Computed values

At the r²SCAN level, Ni8GeSi7 [Pm] shows a DOS near EF (about ±0.4 eV) of 0.264 states/eV per atom.
At the PBEsol level, Si4GeSn3 [P2] (+0.75% shear strain between [001] and [010]) shows a DOS near EF (about ±0.2 eV) of 0.041 states/eV per atom, an elastic strain energy of 0.204 meV per atom and a shear stress σs of 0.345 GPa.
According to PBE, Bi3Sb5 [R3m] (+4.5% shear strain between [0001] and [11-20]) has an elastic strain energy of 4.022 meV per atom and a shear stress σs of 0.823 GPa.
At the LDA level, Mg3ZnF8 [Pmmm] (remark: without LO-TO splitting) shows a highest optical phonon frequency at Γ of 532 cm-1.
At the MACE-MPA-0 (machine-learned potential) level, La2SSe2 [P-6m2] (remark: without LO-TO splitting) shows a highest optical phonon frequency at Γ of 312 cm-1.
In the lab, Co (Fm-3m) shows a volume of 11.13 Å³/atom (291 K, diffraction). According to SevenNet-0 (machine-learned potential), Co [Fm-3m] has a volume per atom of 10.9 Å^3/atom.
At the PBE level, LiAuO2 [C2/c] shows a ΔHf of -0.88 eV per atom.
According to SevenNet-0 (machine-learned potential), La2YLuO6 [Pm] has an incompressibility of 82 GPa.
According to PBE, rhombohedral Ba2BiSbO6 has an energy relative to the Fm-3m phase of -13.16 meV per atom.
According to PET-MAD-S 1.6 (machine-learned potential), TaNbO5 [Pm] (+2% biaxial strain in the (001) plane) has a volume per atom of 14.2 Å^3/atom.
At the HSE06@PBE level, Zn2SiGeN4 [Pc] (+1% biaxial strain in the (001) plane) shows a computed min. direct gap of 4.126 eV.
According to PET-OMat-S (machine-learned potential), Ni3Sn2Sb2 [Cm] (-1.6% biaxial strain in the (001) plane) has a volume per atom of 18.2 Å^3/atom.
At the LDA level, PtPdNi2Si4 [Pm] (+2% biaxial strain in the (010) plane, other dimensions held) shows a mean nearest-neighbour distance of 2.335 Å, a shortest center-to-vertex distance in the Pd coordination polyhedron of 2.435 Å and a distance from Pd to its farthest first-shell neighbor of 2.890 Å.
At the revPBE level, ZnCr2O4 [I41/amd] shows a highest spin magnetic moment among all atomic sites of 2.376 Bohr magnetons.
At the LDA level, Pt4S2SeTe5 [P3m1] shows a DOS near EF (about ±0.4 eV) of 0.515 states/eV per atom.
At the r2SCAN+rVV10 level, PbCdTe2 [Cm] shows a mean first-shell distance at the Te site of 3.069 Å.
In experiments on BaCdAsF (P4/nmm), a = 4.401 Å (powder). At the LDA level, BaCdAsF [P4/nmm] shows a length of lattice vector a of 4.333 Å, a cell parameter along the c axis of 9.246 Å, a ρ of 6.576 g/cc and a mean nearest-neighbour distance of 2.668 Å.
According to PBE, a sheet of SnGeSe2 (+2% uniaxial strain along a shortest lattice vector, other dimensions held) (remark: without LO-TO splitting) has a highest optical phonon frequency at Γ of 221 cm-1.
At the GW (G0W0 from PBE) level, Cd2SeTe [P3m1] shows a computed energy gap of 0.70 eV.
At the PBE level, HfZr3O8 [P-4m2] (-0.75% biaxial strain in the (001) plane) shows a harmonic mean of the directional hole effective masses of 1.272 m₀, an elastic strain energy of 2.301 meV per atom and a half-trace of the in-plane stress tensor (compression negative) of -4.090 GPa.
According to LDA, NbMoN2 [P-6m2] has a volume per atom of 9.9 Å^3/atom.
According to PET-OMat-S (machine-learned potential), RuCo4Ni2 [Cm] (+1.6% biaxial strain in the (010) plane, other dimensions held) has an elastic strain energy of 7.753 meV per atom and a half-trace of the in-plane stress tensor (compression negative) of 6.707 GPa.
At the PBE+D3(BJ) level, WVS2Te2 [P3m1] shows a ρ of 7.510 g/cc, a mean nearest-neighbour distance of 2.488 Å, a length of lattice vector a of 3.329 Å, a cell parameter along the c axis of 12.77 Å and a mean bond length between the W site and its 6 nearest neighbours of 2.572 Å.
According to PBEsol, Mg3Zn5O8 [Cm] has a me* of 0.22 m₀.